Q: What does GW (G₀W₀@r2SCAN) give for hexagonal diamond Si (P63/mmc) (+1% biaxial strain in the (11-20) plane)?
A: The calculated band gap is 0.98 eV.
In the lab, unstrained Si (4-layer polytype, P63/mmc) shows a band gap of 1.2 eV (optical transmission).

Q: What does rSCAN give for Zr2Al3 (P4/m)?
A: The density of states within about 0.2 eV of the Fermi energy is 0.485 states/eV per atom.

Task: estimate the MACE-MPA-0+D3(BJ) (machine-learned potential) result for CsI2 (C2/m) (+2.25% shear deformation between [010] and [100]) (remark: without LO-TO splitting).
Answer: highest Γ-point phonon frequency 173 1/cm

Task: estimate the LDA result for BaMgAsBr (P4/nmm) (+2% biaxial strain in the (110) plane).
Answer: mean atomic volume 28.1 Å³/atom

Task: estimate the r2SCAN+D3(BJ)+SOC result for CdHgZn2Se4 (P3m1) (+2.25% shear strain between [11-20] and [1-100]).
Answer: strain energy 0.727 meV atom⁻¹ and shear stress 0.408 GPa

Task: estimate the HSE result for Sc6Sn2SiTe3 (C2/m) (at 1.5 GPa).
Answer: calculated band gap 0.00 eV

Q: What does GGA-PBEsol give for SrMn2Bi2 (P-3m1) (remark: not the ground state)?
A: The density of states within about 0.2 eV of the Fermi energy is 1.130 states/eV per atom, the spin polarisation near the Fermi level is -50.78 %, the Voigt–Reuss–Hill shear modulus is 10.94 GPa, the Young's modulus (Voigt–Reuss–Hill average) is 28.92 GPa, the C11 is 34.07 GPa and the C12 is 14.37 GPa.

Q: What does MACE-MPA-0 (machine-learned potential) give for SrPb4Se5 (Immm)?
A: The mean atomic volume is 30.5 Å³/atom.

Q: What does HSE give for AcScTeO6 (P312)?
A: The calculated minimum direct energy gap is 4.878 eV.

Q: What does r²SCAN give for BiTiO3 (R-3c)?
A: The formation energy per atom is -2.17 eV atom⁻¹.

Q: What does HSE give for Co4Mn3Fe (Im-3m)?
A: The B0 is 93 GPa.

Task: estimate the HSE06+BSE result for CsPb2F5 (I4/mmm) (-1.6% uniaxial strain along [100]).
Answer: RI at 589 nm (incl. excitons) 2.026